First-principles data

Crystal; Space group; System; Theory; Remark; Result; expt.
Au3Cu3Bi2; Amm2; -; GGA-PBE; -; V/N 19.5 A^3/atom; -
LaYSc2O6; P4/mmm; -; GGA-PBE; -; E_form -3.19 eV atom⁻¹; -
Pb2HfSnO6; I4mm; on the lattice of Pb2HfTiO6; PBEsol+U; -; directional harmonic mean hole mass ⟨1/m_h*⟩⁻¹ 0.554 m₀; -
ZrGeO4; P4/mmm; -; SevenNet-l3i5 (machine-learned potential); -; minimum optical phonon frequency ω_min at the Γ point (imaginary modes negative) -325.6 cm-1; -
Pt2TaSi; Pmc2_1; uniaxially strained by +1.5% along [001], zero transverse strain; r²SCAN; -; near-Fermi-level density of states (DOS, window half-width ≈ 0.2 eV) 0.462 states/eV per atom; -
Ga2AlP2Sb; P3m1; -; MACE-MPA-0 (machine-learned potential); -; "Voigt–Reuss–Hill shear modulus 32.76 GPa; polycrystalline Young's modulus (Hill) 84.92 GPa; elastic stiffness coefficient c11 114.3 GPa; elastic stiffness coefficient c12 44.72 GPa; elastic stiffness coefficient c13 42.71 GPa; elastic stiffness coefficient c33 138.0 GPa"; -
PtInGa; F-43m; -; GGA-PBEsol; -; E_form -0.48 eV atom⁻¹; -
EuTiO3; Pm-3m; 3 GPa; GGA-PBEsol; -; magnetic moment per atom 1.37 μ_B/atom; EuTiO3 (I4/mcm) at ambient pressure: saturation moment per atom = 1.386 μB (powder, in a saturating field, 1.3 K, saturation magnetisation above 1.4 T)
Pt; -; -; GGA-PBE; -; V/N 15.6 A^3/atom; volume = 15.09 Å³/atom (diffraction)
LaLuS3; P21/m; -; MACE-MPA-0+D3(BJ) (machine-learned potential); without LO-TO splitting; ω_max(Γ) 336 cm-1; -
GaSe; -; 2D form, uniaxial ΔL/L_0 = +3% along the in-plane direction orthogonal to a shortest lattice vector; MACE-MPA-0 (machine-learned potential); without LO-TO splitting; ω_max(Γ) 277 cm-1; -
PbSn; R-3m; biaxial ε_∥ = +3%, (10-10) plane; LDA; -; "near-Fermi-level density of states (DOS, window half-width ≈ 0.2 eV) 0.489 states/eV per atom; average electron speed at the Fermi level 14.03 10⁵ m/s; average in-plane normal stress (+ tensile, − compressive) 0.013 GPa"; -
MoReS2Se2; P-6m2; +1.5% uniaxial strain parallel to [11-20]; optB88-vdW; -; "near-Fermi-level density of states (DOS, window half-width ≈ 0.2 eV) 0.555 states/eV per atom; strain energy per atom 2.192 meV atom⁻¹; tension-positive uniaxial stress 1.852 GPa"; -
In2NSb; P3m1; -; SevenNet-l3i5 (machine-learned potential); -; E_form 0.30 eV atom⁻¹; -
TlI; -; 2D form, strained +0.5% along both in-plane axes; SevenNet-0 (machine-learned potential); without LO-TO splitting; ω_max(Γ) 78 cm-1; -
InAl3O6; R3; biaxial ε_∥ = +1.5%, (11-20) plane; SevenNet-0+D3(BJ) (machine-learned potential); -; "strain energy per atom 4.649 meV atom⁻¹; average in-plane normal stress (+ tensile, − compressive) 5.108 GPa"; -